Simulation summary

Calculations on a (010) surface slab of zirconium(IV) oxide (ZrO₂) (thickness of about 8 Å, with substitution of the outermost Zr by Sn) with r2SCAN yield an ionization energy of 6.10 eV. Calculations on the (100) surface of Sr2HfZrO6 [I4/m] (5.7 Å film) with HSE06@PBE yield an ionization energy of 6.50 eV. With HSE06, we obtain for a 2D form of Sn₂Ge₂S₄TeSe₃ (remark: doubtful) an ionization energy of 5.83 eV. With PBEsol, we obtain for the chalcopyrite copper indium selenide (110) surface [I4̄2d] (thickness t = 4.1 Å) an ionization energy of 5.35 eV. As measured, CuInSe2 (I-42d) has an ionisation energy of 5.65 eV (single crystal, (011) face, photoelectron spectroscopy). Calculations on a 2D form of bismuth(III) iodide (BiI₃) with SCAN yield an ionization energy of 6.69 eV. With r2SCAN, we obtain for a 2D form of plumbous bromide (PbBr₂) [Cmce] (4-layer) an ionization energy of 7.16 eV. Calculations on a (001) slab of zinc tin trioxide (ZnSnO₃) [C2/m] (thickness t = 15.3 Å) with WC yield an ionization energy of 7.58 eV. With PBEsol, we obtain for the InScYN₃ (110) surface [I4mm] (thickness t = 9.4 Å) an ionization energy of 3.74 eV. With HSE06@PBE, we obtain for a 2D form of Ga₄Te₂SeS [Cm] (1L) (remark: doubtful) an ionization energy of 6.00 eV. With PBE, we obtain for a (100) slab of titanium(IV) oxide(B) [C2/m] (thickness t = 5.9 Å) an ionization energy of 7.86 eV. Experimentally, TiO2 (phase not stated) has an ionisation energy of 7.3 eV. Calculations on the (110) surface of YPtBi [F-43m] (4.8 Å film) with r2SCAN yield an ionization energy of 3.46 eV. With r2SCAN, we obtain for the Nb₂Se₃ (010) surface [P2₁/m] (thickness t = 5.2 Å) an ionization energy of 4.86 eV.